{"compound": "LaPtSi2", "space_group": "Cmcm, no. 63", "method": "WC", "mean density of states in a window of roughly ±0.2 eV centred on EF [states/eV per atom]": 0.361}
{"compound": "Fe4PtAl2", "space_group": "R-3m, no. 166", "system": "under 2 GPa", "method": "MS-B86bl", "magnetic moment per atom [Bohr magnetons per atom]": 1.26}
{"compound": "MnRuGe", "space_group": "P63/mmc", "method": "SevenNet-l3i5 (machine-learned potential)", "mean atomic volume [Å³ per atom]": 13.6}
{"compound": "C16H4I4P4", "space_group": "P-1, no. 2", "system": "under 1.5 GPa", "method": "HSE12s", "computed Eg^dir [eV]": 1.734}
{"compound": "C13H16Ru", "space_group": "P-1, no. 2", "system": "under 2 GPa", "method": "r²SCAN+D3(BJ)", "computed E_gap [eV]": 3.38}
{"compound": "W3Ag2Ni", "space_group": "P4/mmm, no. 123", "method": "PBEsol", "C33 [GPa]": 311.8, "C44 [GPa]": 120.8, "ν (Hill average)": 0.354, "longitudinal acoustic velocity (polycrystalline average) [km s⁻¹]": 4.673, "polycrystalline transverse sound velocity [km s⁻¹]": 2.220, "Debye temperature derived from elastic moduli [K]": 302.1}
{"compound": "MoTa2Se4", "space_group": "C2/m, no. 12", "method": "PET-OMat-S (machine-learned potential)", "E_f [eV atom⁻¹]": -0.57}
{"compound": "Sn3Se4", "space_group": "Pbam, no. 55", "method": "MACE-MPA-0 (machine-learned potential)", "remark": "doubtful: it relaxed to a cell whose proportions differ from the given one's by over 8%; without LO-TO splitting", "highest phonon wavenumber at q = 0 (without LO–TO splitting) [1/cm]": 183}
{"compound": "Zr2RhCo", "space_group": "R-3m, no. 166", "method": "r2SCAN", "mean density of states in a window of roughly ±0.4 eV centred on EF [states/eV per atom]": 0.674, "max. atomic spin moment ms [μ_B]": 1.587}
{"compound": "InAl4NAs4", "space_group": "Imm2, no. 44", "method": "r2SCAN", "harmonic mean of the directional hole effective masses [m_0]": 0.366}
{"compound": "Ag4Fe2Sn2Se7S", "space_group": "Pm, no. 6", "method": "PBEsol", "mean atomic volume [Å³ per atom]": 24.8}
{"compound": "CI3F3Sn", "space_group": "C2/m, no. 12", "method": "rVV10", "mean atomic volume [Å³ per atom]": 30.0}
{"compound": "Ni3Sn", "space_group": "Fm-3m", "system": "at 8 GPa", "lab value": "Ni3Sn (P63/mmc) at ambient pressure: band gap 0 eV (a metal, no gap)", "method": "LAK", "computed E_gap [eV]": 0.00}
{"compound": "Tl4MnSnF12", "space_group": "R-3m, no. 166", "system": "under 6 GPa", "method": "vdW-DF-cx", "magnetic moment per atom [Bohr magnetons per atom]": 0.17}
{"compound": "NaTlRuF6", "space_group": "F-43m, no. 216", "method": "SOGGA11", "remark": "doubtful: it includes the strain energy of another functional's geometry", "E_f [eV atom⁻¹]": -1.78}
{"compound": "C2H10N2O5", "space_group": "P21212", "system": "at 8 GPa", "method": "PET-MAD-S 1.6+D3(BJ) (machine-learned potential)", "remark": "without LO-TO splitting", "highest phonon wavenumber at q = 0 (without LO–TO splitting) [1/cm]": 3311}
{"compound": "Ta7Pd", "space_group": "Pm-3", "method": "PBEsol", "mean atomic volume [Å³ per atom]": 17.5}
{"compound": "Ag3Rh3Cu6Al4", "space_group": "Cm, no. 8", "method": "r2SCAN", "remark": "without LO-TO splitting", "highest phonon wavenumber at q = 0 (without LO–TO splitting) [1/cm]": 355}
{"compound": "Pb4SSe2Te", "space_group": "Imma", "system": "Imma order with 62% unlike pairs", "method": "WC", "remark": "doubtful: it includes the strain energy of another functional's geometry", "ΔE vs. P2/m order [meV atom⁻¹]": 15.43}
{"compound": "BeMg3TeS3", "space_group": "Amm2", "method": "PBEsol0", "strong-absorption onset (α = 10 μm⁻¹) [eV]": 5.136, "R at 589 nm [%]": 13.09, "real refractive index (589 nm)": 2.134, "k at 589 nm": 0.000, "real refractive index (193 nm)": 3.107, "k at 193 nm": 1.021}
{"compound": "Ti2AlC MAX phase", "space_group": "P6_3/mmc, no. 194", "system": "+1.5% (10-10) biaxial strain", "method": "r²SCAN+rVV10", "mean density of states in a window of roughly ±0.2 eV centred on EF [states/eV per atom]": 0.327}
{"compound": "Ba4SrO5", "space_group": "I4/m", "method": "SCAN+rVV10", "mean atomic volume [Å³ per atom]": 20.2}
{"compound": "La2P4O8BrCl", "space_group": "I4/mmm", "method": "r2SCAN", "E_f [eV atom⁻¹]": -1.59}
{"compound": "NpSi3", "space_group": "P4/mmm", "system": "+1.6% biaxial strain in the (001) plane", "method": "HSE06", "magnetic moment per atom [Bohr magnetons per atom]": 0.00}